Computed values

[r2SCAN] Zn₅SeTe₄ in I-4m2: computed smallest direct gap = 1.639 eV
[AM05] BaSrZr2O6 in Imm2, -1% uniaxial strain along [100]: computed smallest direct gap = 3.543 eV
[r2SCAN] Cd₂MgTe₃ in Cc, -0.5% axial strain in the [010] direction: computed smallest direct gap = 1.765 eV
[HISS] cubic Hf₃N₄, +2.4% axial strain along [111] at fixed cross-section: computed smallest direct gap = 2.464 eV, hole mass (harmonic mean over directions) = 0.560 m_e, energy relative to the unstrained cell = 6.544 meV/atom, uniaxial stress, positive in tension = 7.495 GPa [expt.: unstrained Hf3N4 (cubic (c-Hf3N4), I-43d): band gap 1.8 eV]
[SOGGA11-X] Zn₃MgS₂Se₂ in Cmm2: computed smallest direct gap = 4.872 eV
[r2SCAN0] MoWSn₂S₈ in P3m1, -1.5% axial strain in the [1-100] direction (remark: doubtful: the step to a band edge, which was taken from another method's bands, may not hold here): computed smallest direct gap = 2.327 eV
[r2SCAN] AlInB8P6Sb4 in Pm, +2% uniaxial strain along [010], other dimensions held: computed smallest direct gap = 0.533 eV
[HSE06+D3(BJ)] As6S2Te7 in C2/m: computed smallest direct gap = 0.432 eV
[rev-vdW-DF2] Na2La2SbCl5 in I4/mmm, at 0.5 GPa (remark: doubtful: the gap is so narrow that the bands may be crossed or inverted): computed smallest direct gap = 0.060 eV
[evGW@r2SCAN] B₃P₂As in Pmm2: computed smallest direct gap = 2.059 eV
[r2SCAN] Ga₂Ca₂O₅ in Ima2, biaxially strained by -1% in the (001) plane: computed smallest direct gap = 3.090 eV
[GW (G0W0@PBE)] SiO2 in P6222, +1.2% uniaxial strain along [0001]: computed smallest direct gap = 8.886 eV [expt.: unstrained SiO2 (P42/mnm): optical gap 8.75 eV (single crystal, 290 K, optical absorption threshold)]
[SOGGA11-X] CCl₂F₃I in Cmce, +1.2% axial strain in the [001] direction: computed smallest direct gap = 5.286 eV
[HSE06] inverse perovskite SnCa₃O, +1.5% axial strain along [111] at fixed cross-section: computed smallest direct gap = 0.470 eV, energy relative to the unstrained cell = 1.867 meV/atom, uniaxial stress, positive in tension = 1.946 GPa
[LDA] CuSc₃SiS₇ in P6₃, [1-100], [11-20] shear strain component = +3.38%: computed smallest direct gap = 1.508 eV
[r2SCAN+D3(BJ)] β-InSe in P6₃/mmc: computed smallest direct gap = 0.864 eV [expt.: band gap 1.34 eV (single crystal, 17 K, optical absorption edge)]
[GW (G0W0@r2SCAN)] COS in R3m: computed smallest direct gap = 9.111 eV
[HSE06+D3] Ti4SnS10 in C2/m: computed smallest direct gap = 1.003 eV
[AM05] CuCAsS in R3m (remark: doubtful: the gap is so narrow that the bands may be crossed or inverted): computed smallest direct gap = 1.348 eV
[HSE06] SnB₂TiO₆ in R-3: computed smallest direct gap = 3.208 eV
[HSE06+D3(BJ)] C₈H₁₀N₂ in P2₁/c, under 8 GPa: computed smallest direct gap = 6.817 eV, hole mass (harmonic mean over directions) = 1.174 m_e
[AM05] SnPb₄Se₃Te₂ in I4mm, biaxially strained by +1% in the (001) plane: computed smallest direct gap = 0.462 eV
[HSE06] HfY₂MgO₆ in R3: computed smallest direct gap = 6.469 eV, median energy of the optical transitions = 10.80 eV
[HSE06+D3] C₇H₆N₄Te in P-1: computed smallest direct gap = 2.515 eV
[HSE06] Sn₂PbSr₃O₉ in P-3m1, under 8 GPa: computed smallest direct gap = 2.873 eV
[optPBE-vdW] Sc₂MgSiO₆ in P-6m2: computed smallest direct gap = 2.121 eV
[HSEsol] TiCs₂F₂Br₄ in C2/m: computed smallest direct gap = 2.749 eV, median energy of the optical transitions = 9.332 eV
[HSE06+D3(BJ)] C₂₀H₁₀I₈O₄ in P-1: computed smallest direct gap = 2.800 eV, hole mass (harmonic mean over directions) = 1.585 m_e
[LDA] C₁₂H₈AgN₅Se₃ in C2: computed smallest direct gap = 0.424 eV
[PBEsol] PtS in P4₂/m, [100], [001] shear strain component = +2.25%: computed smallest direct gap = 0.304 eV [expt.: unstrained PtS (P42/mmc): band gap 1.4 eV (powder, diffuse reflectance)]
[r2SCAN+D3(BJ)] Br in I-43m: computed smallest direct gap = 1.011 eV
[HSE06] TlLi2BiCl6 in R-3: computed smallest direct gap = 4.279 eV